Crystal	Symmetry	Functional	Remark	Result	lab value
KPtF6 (potassium hexafluoroplatinate(V))	No. 148	DFT (PBE)	-	maximum on-site magnetic moment 0.36 Bohr magnetons; Js 0.09 T; absolute DOS spin polarization at EF 100 %; magnetic energy difference ΔE = E_other − EFM (lowest-energy other order) 13 meV per magnetic atom	-
Na2RuTaO6	P21/c	r2SCAN meta-GGA	-	maximum on-site magnetic moment 1.35 Bohr magnetons; magnetic energy difference ΔE = E_other − EFM (lowest-energy other order) -173.9 meV per magnetic atom	-
CoCrVO7	No. 1	r2SCAN+U	-	maximum on-site magnetic moment 2.94 Bohr magnetons; Js 0.00 T; magnetic energy difference ΔE = E_other − EFM (lowest-energy other order) -9 meV per magnetic atom	-
FeNiP	P-62m	DFT (PBE)	-	maximum on-site magnetic moment 0.92 Bohr magnetons; Js 0.38 T; absolute DOS spin polarization at EF 74 %; magnetic energy difference ΔE = E_other − EFM (lowest-energy other order) 20 meV per magnetic atom	-
LuCr2Si2	No. 139	r2SCAN meta-GGA	-	maximum on-site magnetic moment 2.73 Bohr magnetons; Js 0.00 T; absolute DOS spin polarization at EF 0.0 %; magnetic energy difference ΔE = E_other − EFM (lowest-energy other order) -439 meV per magnetic atom	-
GdCu5	No. 191	r2SCAN meta-GGA	-	maximum on-site magnetic moment 7.09 Bohr magnetons; Js 0.99 T; absolute DOS spin polarization at EF 18 %; magnetic energy difference ΔE = E_other − EFM (lowest-energy other order) 3 meV per magnetic atom	-
NaEu(CO3)2	No. 148	r2SCAN meta-GGA	the magnetic order is undecided	maximum on-site magnetic moment 6.03 Bohr magnetons; Js 0.56 T; magnetic energy difference ΔE = E_other − EFM (lowest-energy other order) 0.0 meV per magnetic atom	-
Nd2NiPtO6	P21/c	r2SCAN+U	4f moments left out	maximum on-site magnetic moment 1.66 Bohr magnetons; Js 0.00 T; magnetic energy difference ΔE = E_other − EFM (lowest-energy other order) -2 meV per magnetic atom	-
LiNiSnO4	No. 74	r2SCAN meta-GGA	-	maximum on-site magnetic moment 0.86 Bohr magnetons; Js 0.15 T; magnetic energy difference ΔE = E_other − EFM (lowest-energy other order) 2 meV per magnetic atom	-
RuOF3	No. 5	r2SCAN meta-GGA	-	maximum on-site magnetic moment 1.17 Bohr magnetons; Js 0.00 T; magnetic energy difference ΔE = E_other − EFM (lowest-energy other order) -242 meV per magnetic atom	-
Sr2FeTcO6	No. 12	r2SCAN meta-GGA	-	maximum on-site magnetic moment 3.78 Bohr magnetons; Js 0.09 T; absolute DOS spin polarization at EF 100 %; magnetic energy difference ΔE = E_other − EFM (lowest-energy other order) -112 meV per magnetic atom	-
BeNiMnO4	No. 91	r2SCAN+U	the magnetic order is undecided	maximum on-site magnetic moment 2.62 Bohr magnetons; Js 0.00 T; magnetic energy difference ΔE = E_other − EFM (lowest-energy other order) -2 meV per magnetic atom	-
GdSF (gadolinium fluorosulfide)	No. 129	r2SCAN+rVV10	-	maximum on-site magnetic moment 6.92 Bohr magnetons; Js 1.64 T; magnetic energy difference ΔE = E_other − EFM (lowest-energy other order) 1 meV per magnetic atom	-
MnCrSe2	C2/m	r2SCAN meta-GGA	-	maximum on-site magnetic moment 4.35 Bohr magnetons; Js 0.00 T; magnetic energy difference ΔE = E_other − EFM (lowest-energy other order) -112 meV per magnetic atom	-
Fe2Co2RhIr3	P4/mmm	r2SCAN meta-GGA	-	maximum on-site magnetic moment 3.41 Bohr magnetons; Js 1.67 T; absolute DOS spin polarization at EF 58 %; magnetic energy difference ΔE = E_other − EFM (lowest-energy other order) 31 meV per magnetic atom	-
Sr3MnO4	No. 69	r2SCAN+U	-	maximum on-site magnetic moment 3.81 Bohr magnetons; Js 0.00 T; magnetic energy difference ΔE = E_other − EFM (lowest-energy other order) -86 meV per magnetic atom	-
Fe5Co3	No. 123	r2SCAN meta-GGA	-	maximum on-site magnetic moment 2.97 Bohr magnetons; Js 2.45 T; absolute DOS spin polarization at EF 6 %; magnetic energy difference ΔE = E_other − EFM (lowest-energy other order) 213 meV per magnetic atom	-
CoRh2Zn	P4/mmm	r2SCAN meta-GGA	-	maximum on-site magnetic moment 2.45 Bohr magnetons; Js 0.85 T; absolute DOS spin polarization at EF 75 %; magnetic energy difference ΔE = E_other − EFM (lowest-energy other order) 21 meV per magnetic atom	-
Ni5TiO2F10	No. 113	r2SCAN+U	-	maximum on-site magnetic moment 1.75 Bohr magnetons; Js 0.00 T; magnetic energy difference ΔE = E_other − EFM (lowest-energy other order) -15 meV per magnetic atom	-
BaLaCu4O8	Immm	r2SCAN meta-GGA	the magnetic order is undecided	maximum on-site magnetic moment 0.17 Bohr magnetons; Js 0.06 T; absolute DOS spin polarization at EF 98 %; magnetic energy difference ΔE = E_other − EFM (lowest-energy other order) 1 meV per magnetic atom	-
CsVP2O7	No. 14	r2SCAN+U	the magnetic order is undecided	maximum on-site magnetic moment 1.55 Bohr magnetons; Js 0.15 T; magnetic energy difference ΔE = E_other − EFM (lowest-energy other order) 1 meV per magnetic atom	-
BaMnSi2O6	No. 15	r2SCAN+U	-	maximum on-site magnetic moment 4.25 Bohr magnetons; Js 0.00 T; magnetic energy difference ΔE = E_other − EFM (lowest-energy other order) -2 meV per magnetic atom	-
MnBe3	No. 123	r2SCAN meta-GGA	-	maximum on-site magnetic moment 1.71 Bohr magnetons; Js 0.00 T; absolute DOS spin polarization at EF 0.0 %; magnetic energy difference ΔE = E_other − EFM (lowest-energy other order) -14 meV per magnetic atom	-
La2Fe2Si2N	No. 12	r2SCAN meta-GGA	-	maximum on-site magnetic moment 2.04 Bohr magnetons; Js 0.00 T; absolute DOS spin polarization at EF 0.0 %; magnetic energy difference ΔE = E_other − EFM (lowest-energy other order) -199 meV per magnetic atom	-
Cu2MnFeS4	Pmn21	r2SCAN meta-GGA	-	maximum on-site magnetic moment 3.87 Bohr magnetons; Js 0.01 T; absolute DOS spin polarization at EF 9 %; magnetic energy difference ΔE = E_other − EFM (lowest-energy other order) -168.5 meV per magnetic atom	-
FeCo2RhIr4	I4/mmm	r2SCAN meta-GGA	-	maximum on-site magnetic moment 3.23 Bohr magnetons; Js 0.00 T; absolute DOS spin polarization at EF 0.0 %; magnetic energy difference ΔE = E_other − EFM (lowest-energy other order) -100 meV per magnetic atom	-
Cs2FeO3	No. 15	r2SCAN+U	-	maximum on-site magnetic moment 3.16 Bohr magnetons; Js 0.00 T; magnetic energy difference ΔE = E_other − EFM (lowest-energy other order) -57 meV per magnetic atom	-
CeCoAl4	No. 51	r2SCAN meta-GGA	-	maximum on-site magnetic moment 0.91 Bohr magnetons; Js 0.12 T; absolute DOS spin polarization at EF 72 %; magnetic energy difference ΔE = E_other − EFM (lowest-energy other order) 3 meV per magnetic atom	-
Cu3Mn4ThO12	Im-3	PBE+U	-	maximum on-site magnetic moment 3.25 Bohr magnetons; Js 0.62 T; absolute DOS spin polarization at EF 33 %; magnetic energy difference ΔE = E_other − EFM (lowest-energy other order) 34 meV per magnetic atom	saturation moment per atom = 0.645 μB (distorted perovskite, NaMn7O12 type, 4.2 K, magnetisation isotherms)
rhombohedral cuprous ferrite	-	r2SCANh	-	maximum on-site magnetic moment 3.99 Bohr magnetons; Js 0.00 T; magnetic energy difference ΔE = E_other − EFM (lowest-energy other order) -1 meV per magnetic atom	ordered moment = 4.4 μB (for Fe, by neutron diffraction), saturation moment per atom = 1.25 μB (delafossite, rhombohedral, powder, in a saturating field, 8 K, pulsed-field magnetization)
Tl2CoMnCl6	No. 123	r2SCAN+U+rVV10	-	maximum on-site magnetic moment 4.40 Bohr magnetons; Js 0.00 T; magnetic energy difference ΔE = E_other − EFM (lowest-energy other order) -72 meV per magnetic atom	-
CuCrSnSe4	No. 74	r2SCAN meta-GGA	-	maximum on-site magnetic moment 2.93 Bohr magnetons; Js 0.00 T; magnetic energy difference ΔE = E_other − EFM (lowest-energy other order) -16 meV per magnetic atom	-